First-principles data

compound & symmetry & case & experiment & method & remark & result \\
\hline
C1 Na1 P1 Ti2 & P4mm, #99 & - & - & WC & doubtful: it includes the strain energy of another functional's geometry & formation energy per atom -0.4 eV/atom \\
Cs1 Fe1 S2 & Immm, #71 & +3% biaxial strain in the (001) plane & - & B3LYP & - & net spin moment 0.0 Bohr magnetons per atom \\
Ag6 Au1 Pd1 & P4/mmm, #123 & -1% uniaxial strain along [001] & - & GGA-PBEsol & - & N(E) within ~0.2 eV of E$_{F}$ 0.236 states/eV per atom; elastic strain energy 0.255 meV atom⁻¹; uniaxial stress σ (positive in tension) -0.574 GPa \\
As2 Mo1 P2 W1 & Cm, #8 & - & - & GGA-PBEsol & - & N(E) within ~0.2 eV of E$_{F}$ 0.184 states/eV per atom \\
O4 Si1 V1 & I4$_{1}$md, #109 & - & - & revTPSS & - & electron band mass 2.07 m_e \\
In2GaPAs2 & P3m1 & - & - & r²SCAN & - & calculated energy gap 0.0 eV \\
LiBS$_{2}$ (lithium metathioborate) & P3m1, #156 & - & - & DFT-LDA & - & calculated smallest direct gap 1.346 eV \\
fluorite-type PtSn$_{2}$ & - & -2.4% biaxial strain in the (001) plane, other dimensions held & - & GGA-PBE & - & N(E) within ~0.2 eV of E$_{F}$ 0.345 states/eV per atom; mean carrier speed at the Fermi energy 8.835 10⁵ m/s; direction-averaged in-plane stress σ$_{ip}$ (positive for tension) -5.253 GPa \\
N2 O1 Ti2 & Cmc2$_{1}$, #36 & - & - & PBE+rVV10L & doubtful & hole effective mass m$_{h}$* harmonically averaged over directions 1.847 m_e \\
Cd1 Mg2 O6 Zn3 & P3m1, #156 & +3% biaxial strain in the (0001) plane & - & HSE06@PBE & - & calculated smallest direct gap 1.954 eV \\
rock-salt potassium fluoride & - & at 4 GPa & KF (Fm-3m) at ambient pressure: band gap = 10.8 eV & GW (G0W0 from PBE) & - & calculated energy gap 10.3 eV \\
Ir3 O6 V1 & R3, #146 & - & - & GGA-PBEsol & - & crystal density 11.32 g/cc; nearest-neighbor distance averaged over all atoms 2.025 angstrom; a-axis lattice constant 5.192 angstrom; lattice parameter c 13.64 angstrom; average nearest-neighbor distance at the 6-coordinate Ir site 2.064 angstrom \\
wurtzite GaSb & P63mc & at 0.5 GPa & GaSb (P63mc): band gap = 0.84 eV (nanostructure, monochromated valence EELS onset) & GGA-PBEsol & doubtful: the gap is so narrow that the bands may be crossed or inverted & calculated smallest direct gap 0.126 eV \\
rock-salt lanthanum arsenide & - & - & a = 6.13 Å (NaCl type (B1)) & GGA-PBE & - & a-axis lattice constant 6.195 angstrom; crystal density 5.973 g/cc; nearest-neighbor distance averaged over all atoms 3.098 angstrom; min. As–1NN distance 3.098 angstrom; longest As–neighbour distance in the first coordination sphere 3.098 angstrom \\
Co1 Fe7 Ni6 & P4/mmm, #123 & +2.4% uniaxial strain along [001], other dimensions held & - & MEAM (force field) & - & elastic strain energy 5.993 meV atom⁻¹; uniaxial stress σ (positive in tension) 6.833 GPa \\
L11 NiCu & R-3m & - & - & DFT-LDA & - & mean carrier speed at the Fermi energy 3.641 10⁵ m/s \\
Al3P2As & P3m1 & - & - & GGA-PBE & - & C$_{13}$ 37.30 GPa; C$_{33}$ 159.5 GPa; C$_{44}$ 35.40 GPa \\
4H-silicon carbide & P6$_{3}$mc, #186 & started as P63mc (form 1) & static permittivity = 9.66 (4H, 300 K) & GGA-PBEsol & - & static k value 11 \\
As1 Ga4 P2 Sb1 & P$\bar{4}$2m, #111 & - & - & MACE-MPA-0+D3(BJ) (machine-learned potential) & - & C$_{44}$ 50.90 GPa; VRH Poisson's ratio 0.279; empirical Vickers hardness estimate 5.791 GPa; isotropic aggregate V$_{P}$ 5.053 km s⁻¹; transverse acoustic velocity v$_{T}$ in polycrystalline form 2.797 km s⁻¹; Debye temperature (elastic) 327.4 K \\
Au2 P3 & C2/m, #12 & - & - & GGA-PBEsol & - & min. Au–1NN distance 2.342 angstrom; longest Au–neighbour distance in the first coordination sphere 2.346 angstrom \\
Cd1 F12 Pt2 Zn1 & P$\bar{1}$, #2 & -1.5% biaxial strain in the (001) plane & - & SevenNet-0+D3(BJ) (machine-learned potential) & - & volume per atom 13 Å^3/atom \\
Mo2 S8 Ta1 W1 & Pmm2, #25 & +2.4% uniaxial strain along [100] & - & PBE+D3(BJ) & - & N(E) within ~0.4 eV of E$_{F}$ 0.216 states/eV per atom; elastic strain energy 6.258 meV atom⁻¹; uniaxial stress σ (positive in tension) 4.712 GPa \\
B2 ScMg & - & - & - & SCAN & - & N(E) within ~0.2 eV of E$_{F}$ 1.087 states/eV per atom; mean carrier speed at the Fermi energy 3.648 10⁵ m/s \\
CuAu-ordered InGaSb$_{2}$ & P$\bar{4}$m2, #115 & - & - & GGA-PBEsol & - & formation energy per atom -0.1 eV/atom \\
rock-salt lithium chloride & Fm$\bar{3}$m, #225 & +0.8% biaxial strain in the (110) plane & LiCl (Fm-3m): highest zone-centre phonon = 201 cm⁻¹ (film, far-infrared transmission) & GGA-PBEsol & without LO-TO splitting & maximum zone-center phonon frequency (no LO-TO splitting) 206 cm^-1 \\
Pd4 Se1 & P$\bar{4}$2$_{1}$c, #114 & -0.5% biaxial strain in the (001) plane & - & LAK & - & N(E) within ~0.2 eV of E$_{F}$ 0.454 states/eV per atom \\
Sb8 Se3 Te1 & P3m1, #156 & -2.4% biaxial strain in the (0001) plane & - & r²SCAN & - & out-of-plane strain normal to (0001) 3.777 % \\
MnSnSe3 & R3 & - & - & r²SCAN & - & N(E) within ~0.2 eV of E$_{F}$ 0.424 states/eV per atom; spin polarisation near the Fermi level 38.67 %; maximum atom-resolved spin moment 4.247 Bohr magnetons \\
In3AlP4 & R3m & - & - & GGA-PBEsol & - & formation energy per atom -0.3 eV/atom \\
O4 Rb4 Sn1 & P$\bar{1}$, #2 & - & - & HSE06@PBE & - & calculated smallest direct gap 3.773 eV \\
YScO$_{3}$ (yttrium scandate) & P6$_{3}$/mmc, #194 & -1.2% biaxial strain in the (10-10) plane & unstrained YScO3 (perovskite, Pnma): density = 4.931 g/cm³ (from unit-cell volume) & GGA-PBE & - & lattice parameter c 12.21 angstrom; crystal density 4.471 g/cc; nearest-neighbor distance averaged over all atoms 2.100 angstrom; min. O–1NN distance 2.051 angstrom; longest O–neighbour distance in the first coordination sphere 2.308 angstrom; out-of-plane strain normal to (10$\bar{1}$0) 1.104 % \\
GaAl2As3 & Imm2 & - & - & HSE06@PBE & - & calculated smallest direct gap 2.150 eV \\